Task: estimate the PBEsol result for FeNi5 (Cmmm) (+4.5% uniaxial strain along [001]).
Answer: unit cell dimension a 3.427 Å, cell length b 10.24 Å, c-axis lattice parameter 3.646 Å, density 9.067 g/cm³, mean nearest-neighbor separation 2.409 Å and shortest Fe nearest-neighbour distance 2.404 Å

Q: What does HSE06+D3 give for C4H8N2O3 (P21) (at 3 GPa)?
A: The unit cell dimension a is 4.920 Å, the cell length b is 6.298 Å, the c-axis lattice parameter is 7.870 Å, the density is 1.804 g/cm³ and the mean nearest-neighbor separation is 1.111 Å.
Experimentally, C4H8N2O3 (P21) has a = 5.062, b = 6.7, c = 8.054 Å (single crystal, 90 K, single-crystal X-ray diffraction, on the paper's own axes).

Task: estimate the r2SCAN result for PdPtSi4V6 (#6) (uniaxial strain ε = -2% along [010]).
Answer: unit cell dimension a 5.338 Å, cell length b 3.955 Å, c-axis lattice parameter 7.624 Å, density 7.442 g/cm³, mean nearest-neighbor separation 2.465 Å and shortest Pd nearest-neighbour distance 2.502 Å

Task: estimate the r2SCAN result for cubic BaTiO3 (Pm-3m) (at 4 GPa).
Answer: unit cell dimension a 3.969 Å, density 6.191 g/cm³, mean nearest-neighbor separation 2.149 Å, shortest O nearest-neighbour distance 1.985 Å, distance from oxygen to the furthest atom in its first coordination sphere 1.985 Å and volumetric strain -2.093 %
In experiments on BaTiO3 (cubic perovskite, Pm-3m) at ambient pressure, a = 4 Å. In experiments on BaTiO3 (cubic, Pm-3m) at ambient pressure, the density is 6.02 g/cm³.

Task: estimate the r2SCAN result for Ag3Au3In2 (C2) (+1% biaxial strain in the (001) plane).
Answer: unit cell dimension a 6.053 Å, cell length b 16.57 Å, c-axis lattice parameter 5.895 Å, density 12.85 g/cm³, mean nearest-neighbor separation 2.922 Å and shortest In nearest-neighbour distance 2.917 Å

Task: estimate the PBEsol result for Zn2SiO4 (I-42d).
Answer: unit cell dimension a 7.033 Å, c-axis lattice parameter 6.437 Å, density 4.648 g/cm³, mean nearest-neighbor separation 1.737 Å, shortest Zn nearest-neighbour distance 1.960 Å and distance from zinc to the furthest atom in its first coordination sphere 1.964 Å
Experiment gives it a = 7.007, c = 6.464 Å (diffraction structure refinement). Experiment gives Zn2SiO4 (willemite, R-3) a density of 3.9 g/cm³.

Task: estimate the r2SCAN result for ZrTi3O8 (Pm).
Answer: unit cell dimension a 4.951 Å, cell length b 3.050 Å, c-axis lattice parameter 9.621 Å, density 4.148 g/cm³, mean nearest-neighbor separation 1.938 Å and β angle of the conventional unit cell 91.20 degrees

Task: estimate the PBEsol result for CeAsSb (P4/nmm).
Answer: unit cell dimension a 4.174 Å, c-axis lattice parameter 8.417 Å, density 7.629 g/cm³ and mean nearest-neighbor separation 2.911 Å

Task: estimate the HSE06+D3 result for BI3 (P63/m) (at 6 GPa).
Answer: unit cell dimension a 6.429 Å, c-axis lattice parameter 6.375 Å, density 5.698 g/cm³, mean nearest-neighbor separation 2.086 Å, shortest I nearest-neighbour distance 2.086 Å and distance from iodine to the furthest atom in its first coordination sphere 2.086 Å
Measurements on BI3 (P63/m) at ambient pressure find a = 6.997, c = 7.261 Å (diffraction) and a density of 3.96 g/cm³ (298 K).

Q: What does r2SCAN give for Al3TaTi2 (#65)?
A: The unit cell dimension a is 3.987 Å, the cell length b is 11.93 Å, the c-axis lattice parameter is 4.076 Å, the density is 6.127 g/cm³, the mean nearest-neighbor separation is 2.808 Å and the shortest Ta nearest-neighbour distance is 2.809 Å.

Q: What does r2SCAN give for Ge2NbV2Zr (#99)?
A: The unit cell dimension a is 3.648 Å, the c-axis lattice parameter is 7.235 Å, the density is 7.436 g/cm³ and the mean nearest-neighbor separation is 2.620 Å.

Task: estimate the PBE+U result for Co2F2O3Rb2 (#8).
Answer: unit cell dimension a 11.89 Å, cell length b 8.473 Å, c-axis lattice parameter 6.796 Å and β angle of the conventional unit cell 94.10 degrees

Task: estimate the r2SCAN result for Zr3CoSi3 (C2/m).
Answer: unit cell dimension a 9.948 Å, cell length b 3.842 Å, c-axis lattice parameter 12.82 Å, density 6.032 g/cm³, mean nearest-neighbor separation 2.496 Å and β angle of the conventional unit cell 110.6 degrees

Task: estimate the PBEsol result for BaGdS2 (#166) ((0001) in-plane biaxial strain of -1.2%).
Answer: unit cell dimension a 4.041 Å, c-axis lattice parameter 21.32 Å, density 5.929 g/cm³, mean nearest-neighbor separation 2.863 Å, shortest Gd nearest-neighbour distance 2.786 Å and distance from gadolinium to the furthest atom in its first coordination sphere 2.786 Å

Q: What does HSE06 give for O6SnTa2 (#15) (uniaxial strain ε = +2% along [010])?
A: The unit cell dimension a is 17.17 Å, the cell length b is 4.963 Å, the c-axis lattice parameter is 5.524 Å, the density is 8.136 g/cm³, the mean nearest-neighbor separation is 1.932 Å and the shortest Ta nearest-neighbour distance is 1.865 Å.

Q: What does r2SCAN give for güggenite (Cu2MgO3)?
A: The unit cell dimension a is 4.027 Å, the cell length b is 9.330 Å, the c-axis lattice parameter is 3.163 Å, the density is 5.573 g/cm³, the mean nearest-neighbor separation is 1.935 Å and the shortest Cu nearest-neighbour distance is 1.904 Å.
Experiment gives it a = 4, b = 9.35, c = 3.19 Å (diffraction, on the paper's own axes).